Benchmark for C9H6N2OS2 (P-1)

Volume. Measurements give 11.80 Å³/atom (293 K, diffraction). Calculations give 11.11 Å³/atom with r²SCAN+rVV10.